Comparing methods with experiment: volume

CdCl2 (R-3m)
- calculated, GGA-PBEsol: 26.32 Å³/atom
- calculated, GGA-PBE: 29.61 Å³/atom
- calculated, r²SCAN: 26.14 Å³/atom
- experiment: 24.94 Å³/atom (diffraction)

(I2)(AsF6) (C2/m)
- calculated, r2SCAN+rVV10: 18.95 Å³/atom
- experiment: 19.58 Å³/atom (diffraction)

B1 NaCl
- calculated, RPBE: 24.91 Å³/atom
- calculated, GGA-PBEsol: 21.99 Å³/atom
- calculated, HSE: 22.59 Å³/atom
- experiment: 21.99 Å³/atom (293 K, diffraction)

Pd5Sb2 (P63cm)
- calculated, r²SCAN: 16.97 Å³/atom
- experiment: 16.54 Å³/atom (diffraction)

C20H18 (C2)
- calculated, r2SCAN+D4: 8.822 Å³/atom
- calculated, DFT-LDA: 8.12 Å³/atom
- calculated, PET-MAD-S 1.6+D3(BJ) (machine-learned potential): 8.774 Å³/atom
- experiment: 9.16 Å³/atom (130 K, diffraction)

C3H5N7O7 (Pc)
- calculated, r2SCAN+rVV10: 9.59 Å³/atom
- experiment: 9.97 Å³/atom (170 K, diffraction)

C8H20N14Ni (P-1)
- calculated, r2SCAN+rVV10: 7.96 Å³/atom
- experiment: 8.55 Å³/atom (293 K, diffraction)

K3DyV2O8 (P-3m1)
- calculated, PBE+U: 17.2 Å³/atom
- calculated, r²SCAN: 16.29 Å³/atom
- experiment: 16.38 Å³/atom (293 K, diffraction)

Cr2F5 (C2/c)
- calculated, GGA-PBE: 13.42 Å³/atom
- calculated, r²SCAN: 12.73 Å³/atom
- calculated, GGA-PBEsol: 12.55 Å³/atom
- experiment: 12.87 Å³/atom (diffraction)

hurlbutite (CaBe2(PO4)2)
- calculated, r²SCAN: 10.94 Å³/atom
- experiment: 10.96 Å³/atom (diffraction)
- experiment: 10.93 Å³/atom (diffraction)

C6H2N3O7Tl (P21/c)
- calculated, r2SCAN+rVV10: 11.53 Å³/atom
- experiment: 12.70 Å³/atom (diffraction)

Bi14PdBr16 (P-1)
- calculated, r2SCAN+rVV10: 34.45 Å³/atom
- experiment: 35.04 Å³/atom (diffraction)